Calculated properties

Crystal	Symmetry	Theory	Remark	Result	experimental value
MnCo$_{2}$Ga$_{8}$ (100)	Cmmm	r²SCAN	-	work function 3.94 eV	-
Mg (10$\bar{1}$0)/Mo$_{2}$C (010)	-	r2SCAN+rVV10	-	work of separation 3.07 J/m²; shortest distance across 2.10 Å	-
Hf (0001)/1L ZrNCl junction	-	r2SCAN+rVV10 with HSE06 band edges	the sheet didn't stay whole; this method failed a lab check: a barrier's change between two contacts, against spectra	electron barrier -0.271 eV; hole barrier 3.15 eV	-
Ca$_{4}$N$_{2}$S	Pnma	r2SCAN+rVV10	-	energy of formation -1.47 eV per atom	-
Co$_{2}$AlSi$_{2}$ (01$\bar{1}$1)/FePd (001)	-	r2SCAN+rVV10	-	work of separation 4.40 J/m²; shortest distance across 2.35 Å; contact potential 0.240 eV	-
Ba$_{2}$Nb$_{5}$O$_{9}$ (001)/K$_{2}$MgH$_{4}$ (001), fit 2	-	r2SCAN+rVV10	this method failed a lab check: work of separation	work of separation 0.528 J/m²	-
ScRh$_{3}$ (110)/CuAlS$_{2}$ (101)	-	r2SCAN+rVV10	this method failed a lab check: work of separation	work of separation 2.11 J/m²	-
F in Cu at 850 K	-	r²SCAN	-	free energy of segregation to grain boundaries -0.871 eV; segregation energy at the deepest site -1.23 eV; volume added per dissolved atom 0.606 Å³	-
1L-SnS$_{2}$/1L-PtTe$_{2}$	-	HSE06 with r2SCAN's spin-orbit shift	unreliable, as it has next to no gap	calculated lower sheet's gap 0.646 eV; calculated upper sheet's gap 2.46 eV	-
ferroelectric orthorhombic HfO$_{2}$ (100) on top of Ca$_{3}$SnO (100)	-	r2SCAN+rVV10 with HSE06 band edges	-	valence offset (film less substrate) -4.94 eV; conduction offset (film less substrate) 0.857 eV	-
NbSe$_{2}$ (0001)/TeO$_{3}$ (11$\bar{2}$0)	-	r2SCAN+rVV10	-	shortest distance across 1.73 Å; interface dipole -1.12 eV	-
MgTe (10$\bar{1}$0)/In$_{4}$Te$_{3}$ (100)	-	r2SCAN+rVV10	-	work of separation 0.444 J/m²; shortest distance across 2.83 Å; interface dipole 0.547 eV	-
PrSF (001) on top of WS$_{2}$ (0001)	-	r2SCAN+rVV10 with HSE06 band edges	4f levels left out	valence offset (film less substrate) -1.58 eV; conduction offset (film less substrate) -1.00 eV	-
1L-HfSeS/1L-MoSi$_{2}$N$_{4}$	-	HSE06 with r2SCAN's spin-orbit shift	-	calculated lower sheet's gap 2.40 eV; calculated upper sheet's gap 1.41 eV	-
Co$_{3}$Hf on a-ZrO$_{2}$	-	r²SCAN	a learned potential made the glass; this method failed a lab check: effective work function on HfO₂	effective work function 4.00 eV	-
R-3m RbSmSe2(10-14) on R3m GeTe(11-20)	-	r2SCAN+rVV10	-	work of separation 0.433 J/m²; shortest distance across 2.69 Å; interface dipole -1.00 eV	-
P63/mmc C(0001) on Pnma TiSi(001)	-	r2SCAN+rVV10	-	work of separation 0.384 J/m²; shortest distance across 2.98 Å; contact potential 0.328 eV	-
cubic SrZrO$_{3}$ (110)/AlInAs$_{2}$ (100) [zincblende (110)]	-	r2SCAN+rVV10	-	work of separation 1.91 J/m²; shortest distance across 1.78 Å; interface dipole -1.81 eV	-
Fd-3m Si(100) on C2/c Li3TaO4(001)	-	r2SCAN+rVV10 with HSE06 band edges	-	valence offset (film less substrate) 3.96 eV; conduction offset (film less substrate) -1.08 eV	-
Pm-3m YPd3(111) on Fm-3m Mg2Ge(111)	-	r2SCAN+rVV10	this method failed a lab check: work of separation	work of separation 1.73 J/m²	-
GaSb (110) on top of ZnCr$_{2}$O$_{4}$ (110)	-	r2SCAN+rVV10 with HSE06 band edges	-	valence offset (film less substrate) 2.20 eV; conduction offset (film less substrate) -1.44 eV	-
AlTi$_{4}$N$_{3}$ MAX phase	-	r²SCAN	-	shear modulus 164 GPa; Young's modulus 391 GPa	shear modulus = 127 GPa (polycrystal, under 1 vol% TiN), Young's modulus = 310 GPa (polycrystal, 295 K, ultrasonic pulse-echo)
In$_{2}$Si$_{2}$O$_{7}$ (110)/MgBr$_{2}$ (0001)	-	r2SCAN+rVV10	-	work of separation 0.295 J/m²; shortest distance across 3.06 Å; interface dipole 0.621 eV	-
Cu$_{2}$SiS$_{3}$ (010)/GeSb$_{2}$Te$_{4}$ (0001)	-	r2SCAN+rVV10	-	work of separation 0.250 J/m²; shortest distance across 2.72 Å; interface dipole 0.682 eV	-
In0.1875Al0.125Ga0.6875As0.5P0.5/In0.1875Al0.125Ga0.6875As0.8125P0.1875 on GaAs(001)	-	HSE06 + spin-orbit coupling	-	electron barrier from the first layer into the second -0.172 eV; hole barrier from the first layer into the second -0.182 eV; calculated first layer's gap 1.78 eV; calculated second layer's gap 1.42 eV	-
TlInS$_{2}$ (10$\bar{1}$0)/Cu$_{2}$WS$_{4}$ (001)	-	r2SCAN+rVV10	-	work of separation 0.200 J/m²; shortest distance across 3.16 Å; interface dipole -0.208 eV	-
Re (0001) on top of TaN-terminated tungsten carbide-structured TaN (10$\bar{1}$1)	-	r2SCAN+rVV10	-	work of separation 4.15 J/m²; work of adhesion (at most twice the metal's surface energy) 4.15 J/m²; contact angle 73.0 degrees; spacing 2.04 Å	-
Nb$_{4}$O$_{5}$ (100)/Ag$_{2}$O (110)	-	r2SCAN+rVV10	-	shortest distance across 1.86 Å; interface dipole -0.00169 eV	-
Hf$_{5}$Al$_{3}$N (10$\bar{1}$0)/Mo (110)	-	r2SCAN+rVV10	-	work of separation 4.75 J/m²; shortest distance across 2.49 Å; contact potential -0.0640 eV	-
Pt (100)/Sb$_{2}$S$_{3}$ (101) Schottky contact, fit 3	-	r2SCAN+rVV10 with HSE06 band edges	this method failed a lab check: a barrier's change between two metals on one substrate	electron barrier 1.08 eV; hole barrier 0.702 eV	Pt on Sb2S3: Schottky barrier for electrons = 0.59 eV (n-type, chemically deposited polycrystalline film, measured at 1 MHz)
Lu$_{3}$Al on a-Al$_{2}$O$_{3}$	-	r2SCAN with HSE06 band edges	a learned potential made the glass; doubtful	hole barrier 4.91 eV	-
BaSi$_{2}$O$_{5}$ (100)/MoSe$_{2}$ (0001)	-	r2SCAN+rVV10	-	work of separation 0.267 J/m²; shortest distance across 3.45 Å; interface dipole -0.238 eV	-